compound  symmetry  system  measured  theory  remark  result
TiAs  P-6m2  -  -  PBEsol  -  density of states N(E) averaged over approximately EF ± 0.2 eV 0.707 states/eV per atom; avg. Fermi velocity vF 2.654 10⁵ m/s; spin polarization near the Fermi level -14.97 %; maximum site-projected spin moment 0.523 μB
K2Tl3InBr6  C2  +1% biaxial strain in the (001) plane  -  B3PW91  -  calculated smallest valence-to-conduction band gap at the same k-point 3.752 eV
barium tin telluride (BaSn2Te3)  #164  -  -  PBEsol  -  conduction-band effective mass 0.17 mₑ
chalcopyrite Ga2AsSb  -  -  -  LDA  -  ω_max(Γ) of the simulation cell 260.8 cm-1
NiPtBr6  R-3  -  -  HSE06  not the ground state  lowest zone-centre optic mode frequency (negative when imaginary) 64.07 cm-1
Ag2HfCl6  R-3  -  -  LDA  -  hole effective mass mh* harmonically averaged over directions 2.096 mₑ
calcite calcium carbonate  #167  -  CaCO3 (calcite, R-3c): highest zone-centre phonon = 1440 cm⁻¹ (powder, film, micro-Raman)  PBEsol  without LO-TO splitting  top zone-centre optical mode 1432 cm-1
In4P3Sb  #160  -  -  LDA  -  volume 27.0 Å3/atom
platinum telluride (Pt2Te)  #194  -  -  PBEsol  -  formation energy per atom -0.16 eV atom⁻¹
Al-Pt-Pd compound Al2PtPd  #123  on the lattice of Mg2PtPd  -  r²SCAN+rVV10  -  density of states N(E) averaged over approximately EF ± 0.2 eV 0.383 states/eV per atom; avg. Fermi velocity vF 7.300 10⁵ m/s
Zr-Pd-Cd compound ZrPd2Cd  #225  on the lattice of ZrPd2In  -  sX-LDA  -  calculated energy gap 0.00 eV
niobium oxide diiodide (NbOI2)  #5  -  NbOI2 (C2): optical gap = 1.74 eV (nanostructure, 100 nm, optical absorption)  vdW-DF3-opt2  -  calculated energy gap 0.67 eV
Hf-Mn-Pt-Rh compound HfMnPtRh  #216  -  -  PBEsol  -  density of states N(E) averaged over approximately EF ± 0.2 eV 0.789 states/eV per atom; avg. Fermi velocity vF 4.475 10⁵ m/s; spin polarization near the Fermi level -18.91 %; maximum site-projected spin moment 3.886 μB
K2NiF4-type dicalcium silicate  -  -1% biaxial strain in the (100) plane  -  r2SCAN  -  static dielectric constant ε0 14.4
Cu2InGaTe4  I-4  +2.25% biaxial strain in the (110) plane  Cu2InGaTe4 (alloy, I-42d): band gap = 1.27 eV (film, optical absorption)  r2SCAN  -  calculated energy gap 0.35 eV
Mo-Ni-Ga compound MoNiGa  #107  -  -  HSE06  without LO-TO splitting  top zone-centre optical mode 245 cm-1
Fe-Ru compound FeRu3  #12  -  -  r2SCAN  not the ground state  formation energy per atom 0.16 eV atom⁻¹
beryllium zinc cadmium selenide (Be2ZnCdSe4)  #82  -  -  PBEsol  -  volume 20.5 Å3/atom
indium aluminum nitride (In4AlN5)  #160  -1.5% uniaxial strain along [1-100]  -  HISS  -  calculated energy gap 1.73 eV
vanadium manganese silicide (VMnSi2)  #216  -  -  rSCAN  doubtful  volume 12.7 Å3/atom
strontium titanium niobium oxide (Sr2TiNbO6)  #87  +3% uniaxial strain along [110], other dimensions held  -  BLYP  -  density of states N(E) averaged over approximately EF ± 0.2 eV 0.231 states/eV per atom
palladium platinum silicide (PdPtSi2)  #26  on the lattice of CoPtSi2  -  r2SCAN  -  avg. NN distance rNN 2.365 Å; average nearest-neighbor distance at the 10-coordinate Pd site 2.557 Å
barium aluminum molybdenum oxide (Ba3Al2MoO9)  #164  at 6 GPa  -  B3LYP+SOC  -  volume 12.2 Å3/atom
YSI  #166  -  -  r²SCAN+D3(BJ)  -  volume 31.2 Å3/atom